Simulation summary

[HSE06] Sb2SeTe2 (R3m, No. 160), sheet, 2 layers: calculated smallest valence-to-conduction band gap at the same k-point = 0.665 eV [experiment: bulk Sb2SeTe2 (R-3m): band gap 0.34 eV (296 K, optical transmission)]
[PET-OMat-S+D3(BJ) (machine-learned potential)] In4SbAs2P (P-42m): GH = 24.60 GPa, Hill Young's modulus EH = 63.71 GPa, maximum zone-centre vibrational frequency of the computational cell = 284.9 cm-1, alloy formation enthalpy from the P-43m parent compounds In4As3P and In4Sb3P = 11.92 meV/atom, Poisson's ratio (Hill) = 0.295, Vickers hardness (empirical model) = 3.715 GPa
[TPSS] Y4As2Se3 (P-6m2, No. 187): V/N = 27.8 Å3/atom
[PBEsol] ordered Hf0.5Ti0.5Si2 (F222, No. 22), (1 1 0)-oriented surface, 6.3 Å film: density of electronic states g(E) within roughly 0.2 eV on either side of the Fermi level = 0.534 states/eV per atom
[r2SCAN+D4] ordered In0.75Ga0.25Se (P3m1, No. 156), point defect Br_Se (site 1 of 4), 1 in 16 (remark: doubtful: it includes the strain energy of another functional's geometry): energy of substitution = 0.69 eV
[PBE] FeCeSi (P4/nmm, No. 129), (1 0 0)-oriented surface, 4.0 Å film: maximum atom-resolved spin moment = 0.003 Bohr magnetons
[r2SCAN] Cu2Zn3Ca (P6/mmm, No. 191) (remark: doubtful): alloy formation enthalpy from the P6/mmm parent compounds CaZn5 and CaCu5 = -31.63 meV/atom
[r2SCAN] ReAg2Cl6 (R-3), sheet, 2 layers: IP = 6.71 eV
[HSE06@PBE] alpha-cristobalite silicon dioxide, (1 0 0)-oriented surface, 7.6 Å film: calculated smallest valence-to-conduction band gap at the same k-point = 7.569 eV [experiment: bulk SiO2 (P42/mnm): optical gap 8.75 eV (single crystal, 290 K, optical absorption threshold)]
[PBE+rVV10L] WSeTe (R3m, No. 160), sheet, 4 layers (remark: doubtful: the smearing may have much effect on the result): IP = 3.28 eV
[PET-OMat-S (machine-learned potential)] Al3NiPtCo (C2/m, No. 12), point defect Ir_Pt, 1 in 4: energy of substitution = 0.08 eV
[PBE] In3PAs2 (P3m1, No. 156), point defect Vac_In^{0} (next to 3 As and 1 P), 24-atom cell: calculated occupied-unoccupied gap = 0.000 eV
[PET-OMat-S (machine-learned potential)] ordered Ta0.5Nb0.5C (P-6m2, No. 187), point defect Ti_Nb, 1 in 8: energy of substitution = -0.76 eV
[MS2] Nb5ZrCN5 (P3m1, No. 156): density of electronic states g(E) within roughly 0.4 eV on either side of the Fermi level = 0.275 states/eV per atom
[MS2] rock-salt NaCl (Fm-3m), (110) surface, 4.0 Å film (remark: doubtful: it includes the strain energy of another functional's geometry): surface energy γ = 0.31 J/m² [experiment: NaCl (Fm-3m): surface energy 0.3 J/m² (experimental)]
[LDA] AlInPt (F-43m, No. 216), point defect Al_Pt^{0}, 24-atom cell: density of electronic states g(E) within roughly 0.4 eV on either side of the Fermi level = 0.367 states/eV per atom
[PBEsol] ReLi4NaO6 (C2, No. 5): V/N = 9.3 Å3/atom
[PBEsol] TiP (Fm-3m), neutral P vacancy, 32-atom cell, P-rich: formation energy = 2.28 eV
[PBEsol] CuPt-ordered InP0.5As0.5 (R3m, No. 160), (11-20)-oriented surface, 6.3 Å film: surface energy γ = 0.65 J/m²
[r2SCAN+D3(BJ)] Sn2HfS5Se (P3m1, No. 156): cell length a = 3.678 Å, c-axis lattice parameter = 17.96 Å
[PBEsol] epsilon-tantalum mononitride (P-62m, No. 189), (10-10)-oriented surface, 15.0 Å film: surface energy γ = 3.71 J/m²
[r2SCAN+D3(BJ)] Sn3GeSe8 (P-3m1), sheet, 1 layer: calculated Eg = 0.65 eV
[PET-OMAD-S (machine-learned potential)] Ni3Sn-type Mg0.75Cd0.25, point defect Vac_Cd^{0}, 24-atom cell, Cd-rich: formation energy = 1.13 eV
[PBEsol] CsCl-type FeV, (1 1 0)-oriented surface, 4.0 Å film: mean NN distance = 2.303 Å, extent of the slab's atomic coordinates along the surface normal = 2.020 Å, shortest interatomic distance d_min = 2.303 Å